Calculated properties

* Ga11In12Ge2P23 (space group Amm2, #38), no spin: r²SCANh formation energy -0.4 eV/atom
* Au3Cu4PbO12 (space group Im-3, #204): r²SCAN+U bulk modulus 182 GPa
* Mo4FeBa5O20 (space group I41/a, #88): r²SCAN+U shear modulus 24 GPa, Young's modulus 65 GPa
* Re3W4Ta3Li4N16 (space group Amm2, #38): DFT (PBEsol) net magnetic moment 0.0 μB/atom
* Sr3Sc2N4 (space group Pnna): r2SCAN meta-GGA theoretical band gap 2.3 eV
* Al5Cu2Mn9(10-11) surface (space group R-3m, #166): r2SCAN meta-GGA surface energy 1.7 J/m2
* Ca2LaAl3Sn2O12 (space group I41/acd): r²SCAN+rVV10 net magnetic moment 0.0 μB/atom
* AlInP2 (space group Pmc21, #26): HSE06 hybrid DFT theoretical least direct gap 2.42 eV, theoretical band gap with spin-orbit coupling 2.18 eV; vs lab value: In0.5Al0.5P (zincblende random alloy, F-43m): smallest direct gap 2.6 eV (film, low-temperature optical absorption)
* cubic Y2O3: r²SCAN+U ΔSCF, scaled to measurement estimated energy of Ce³⁺'s lowest 4f-5d absorption 2.46 eV
* GaRb2Sb2 (space group Pnma, #62): r²SCAN+rVV10 formation energy -0.5 eV/atom
* In2AsP (space group I-42d, #122): r2SCAN meta-GGA volume 27 Å³/atom
* Tl2WO4 (space group P-3m1): HSE06 hybrid DFT theoretical least direct gap 4.24 eV
* Al2Ni7O10 (space group P-1, #2): r²SCAN+U largest atomic moment 1.66 μB, magnetisation 0.40 T, lead of parallel spins over the best other order -63 meV per magnetic atom
* Ca2Zn2ThSi3O12 (space group I41/acd): r2SCAN meta-GGA theoretical band gap 4.1 eV
* Zn23Be2S24 (space group P1): r2SCAN meta-GGA volume 19 Å³/atom
* Ir2Ru6Pr3CsSi6As2 (space group P-4m2, #115): r2SCAN meta-GGA density 8.03 g/cm³, states at Fermi level 0.364 per eV per atom